Simulation summary

crystal, space group, case, theory, aqueous decomposition free energy ΔG_pbx at 1.23 V and pH 13 [eV per atom], "fraction of non-O, non-H atoms dissolved or released as gas at pH 13 and 1.23 V [%]", "volume of O-bearing solid corrosion products normalized to the volume of material consumed (pH 13, 1.23 V)"
Co2Fe2O11Sr5, I4/mmm, pH: 13, "a Pourbaix diagram (r²SCAN+U, with tabulated energies of ions and oxides)", 0.26, 56, 0.4